DFT results

crystal & space group & system & method & remark & result & experimental value \\
\hline
MnZnS2 & No. 123 & Cu substitutional on Mn, on 1 of 8 sublattice sites & PBEsol & - & DOS within ~0.4 eV of EF 0.309 states/eV per atom; spin polarisation near the Fermi level -5.99 %; net magnetic moment of the simulation cell (spin only) 30.66 μ_B; maximum local spin moment 3.877 μ_B & - \\
MoCr2Ge6 & No. 21 & - & PBEsol & doubtful: the gap is so narrow that the bands may be crossed or inverted & calculated bandgap energy 0.03 eV & - \\
ordered In0.5Ga0.5P0.5As0.5 & No. 160 & neutral Ga vacancy, 28 atoms per supercell & PBE & doubtful & net magnetic moment of the simulation cell (spin only) 0.109 μ_B; maximum local spin moment 0.011 μ_B & - \\
(010) tantala surface & No. 59 & 19.7 Å thick film & PBE & - & calculated Eg (direct) 1.958 eV & bulk Ta2O5 (Amm2): band gap 4.0 eV (powder, diffuse reflectance) \\
ordered Ge0.9Si0.1 & No. 8 & neutral Si-on-Ge antisite (site 2 of 9), 30 atoms per supercell & RPBE & - & calculated max. energy gap near EF 0.447 eV; calculated occupied-unoccupied gap 0.447 eV & - \\
Hf3Si3N8 & No. 146 & C substitutional on N (next to 3 Si), 6.25% C doping & PBE & - & lattice constant a 9.346 Å; lattice constant c 6.702 Å; avg. dopant–NN distance (3 neighbors) 1.912 Å; relative change in mean atomic volume 1.222 % & - \\
(101) ThCr2Si2-type SrCo2P2 surface & No. 139 & 3.5 Å thick film & WC & doubtful: it includes the strain energy of another functional's geometry & surface energy γ 1.54 J/m2 & - \\
(100) magnesium metasilicate surface & No. 12 & 12.6 Å thick film & rigid-ion Morse (force field) & - & surface energy γ 0.89 J/m2 & - \\
(001) CoCu2 surface & No. 139 & 22.0 Å thick film & LDA & - & DOS within ~0.2 eV of EF 0.920 states/eV per atom; spin polarisation near the Fermi level -61.26 %; maximum local spin moment 1.498 μ_B & - \\
Ta2Se & P4/nmm & (100) surface, 6.7 Å film & r2SCAN & - & DOS within ~0.2 eV of EF 0.802 states/eV per atom & - \\
Y2Al5In & I4/mmm & - & r2SCAN & - & cell volume per atom 20.0 A^3/atom & - \\
Mg3FeB8 & No. 65 & Zn substitutional on Mg (site 2 of 2), on 1 of 6 sublattice sites & PBE & - & lattice constant a 6.746 Å; unit-cell edge length b 10.51 Å; lattice constant c 3.023 Å; avg. dopant–NN distance (12 neighbors) 2.443 Å; relative change in mean atomic volume -0.066 % & - \\